Computed values

LDA predicts that a (110)-oriented KAs2 surface [C2/m] (t_film = 13.7 Å) has a theoretical minimum direct band gap of 0.680 eV.
HISS gives a (100)-oriented Fr4OCl2 surface [I4/mmm] (t_film = 14.5 Å) a theoretical minimum direct band gap of 1.778 eV.
HSE gives a (010)-oriented Pb5CdS6 surface [C2/m] (t_film = 6.2 Å) a theoretical minimum direct band gap of 0.704 eV.
HISS+SOC predicts that a (100)-oriented InAl4Sb5 surface [I-4] (t_film = 9.8 Å) has a theoretical minimum direct band gap of 0.933 eV.
HSE gives rhombohedral BaBiO3 [R-3] a theoretical minimum direct band gap of 1.839 eV.
HSE12 predicts that a (100)-oriented In2STe2 surface [Imm2] (t_film = 6.5 Å) has a theoretical minimum direct band gap of 2.632 eV.
HSE predicts that the (100) surface of AgZnPO4 [I-4] (7.7 Å film) has a theoretical minimum direct band gap of 3.894 eV.
sX-LDA gives SbAsTe3 [Pnma] a theoretical minimum direct band gap of 0.681 eV.
HSE gives a (100)-oriented Sb6S2Te7 surface [C2/m] (t_film = 8.3 Å) a theoretical minimum direct band gap of 1.269 eV.
GGA-PBEsol predicts that a (001) film of IrBiO4 (about 7 Å thick (on the ordered crystal's own axes), with P for the outermost Bi) (remark: doubtful: the gap is so narrow that the bands may be crossed or inverted) has a theoretical minimum direct band gap of 0.124 eV.
r²SCAN gives Fr5Br2I3 [C2/m] a theoretical minimum direct band gap of 4.039 eV.
r2SCAN+SOC gives the (11-20) surface of CsIF6 [R-3] (12.2 Å film) a theoretical minimum direct band gap of 3.979 eV.
HISS+SOC predicts that a sheet of W3Mo2S7Se3 [Cm] (1-layer) has a theoretical minimum direct band gap of 1.941 eV and a m_h* (harmonic average over directions) of 0.343 m_0.
r2SCAN+D3(BJ) gives a sheet of MgAl2Se4 [R-3m] (1-layer) a theoretical minimum direct band gap of 1.970 eV.
HSE predicts that the (110) surface of PbPo [Fm-3m] (13.9 Å film) has a theoretical minimum direct band gap of 0.969 eV.
SG4 predicts that a (100)-oriented YAuO surface [P4/nmm] (t_film = 9.5 Å) has a theoretical minimum direct band gap of 0.235 eV.
r²SCAN gives a (10-10) film of MgSc2SnO6 (about 9 Å thick (on the ordered crystal's own axes), with Al for the outermost Sc) a theoretical minimum direct band gap of 1.293 eV.
HSE06+D3 predicts that a sheet of Sn3GeS4Se4 [Pm] (2-layer) has a theoretical minimum direct band gap of 1.321 eV.
HSE gives a (010)-oriented KTlO surface [C2/m] (t_film = 5.4 Å) a theoretical minimum direct band gap of 1.526 eV.
N12-SX gives Sb4STe5 [C2/m] a theoretical minimum direct band gap of 0.308 eV.
HISS gives the (010) surface of Ga5NPAs3 [Imm2] (7.6 Å film) a theoretical minimum direct band gap of 1.223 eV.
r2SCAN+D3(BJ) predicts that Sn2Se3Te [Pmn2_1] (remark: doubtful: the gap is so narrow that the bands may be crossed or inverted) has a theoretical minimum direct band gap of 0.069 eV.
HISS predicts that PdF4 [Fdd2] has a theoretical minimum direct band gap of 3.924 eV.
r2SCAN+rVV10 gives a sheet of Sn2ZrF8 [C2/m] (2-layer) a theoretical minimum direct band gap of 4.640 eV.
HSE gives a (110)-oriented Ba2CaWO6 surface [Fm-3m] (t_film = 5.9 Å) a theoretical minimum direct band gap of 3.780 eV. As measured, bulk Ba2CaWO6 (I4/m) has an optical gap of 3.6 eV (at room temperature, from the onset of optical absorption).
GGA-PBEsol gives a (001)-oriented RbCuTe3 surface [C2/c] (t_film = 3.8 Å) a theoretical minimum direct band gap of 0.597 eV.
r2SCAN+D3(BJ)-ATM gives the (010) surface of Li2BrI [Cm] (8.6 Å film) a theoretical minimum direct band gap of 5.222 eV.
rev-vdW-DF2 gives a sheet of Ga2TeSe [P3m1] (2-layer) a theoretical minimum direct band gap of 0.805 eV. When GaTe0.5Se0.5 (alloy, monoclinic, C2/m) is measured, the band gap is 1.8 eV (nanostructure, photoluminescence).
LDA gives Sn2Ge2S3Se5 [Pm] a theoretical minimum direct band gap of 0.411 eV.
LDA predicts that a (100)-oriented Ga2STe2 surface [Imm2] (t_film = 6.2 Å) has a theoretical minimum direct band gap of 1.389 eV.
HSE predicts that a (100)-oriented FrLiZnPo2 surface [I-4m2] (t_film = 6.8 Å) has a theoretical minimum direct band gap of 1.371 eV.
HLE16 gives a sheet of Ge4SSe3 [Cmc2_1] (2-layer) a theoretical minimum direct band gap of 1.704 eV.